DFT (r2SCAN) run on rutile-type iridium dioxide finished: a-axis length = 4.488 Å, lattice parameter c = 3.163 Å; vs measured: a = 4.499, c = 3.155 Å (rutile)
vdW-DF3-opt2 run on C15 ScAl₂ (No. 227) finished: V/N = 17.9 Å^3/atom
rVV10, Reuss's bound, as under hydrostatic pressure run on hcp cadmium metal (No. 194) finished: bulk elastic modulus = 37 GPa; vs measured: bulk modulus 44.8 GPa (isothermal, piston-cylinder compression)
PBE+U run on CuCrO2 (R-3m) finished: calculated direct band gap = 2.20 eV; vs measured: smallest direct gap 3.24 eV (powder, 295 K, diffuse reflectance)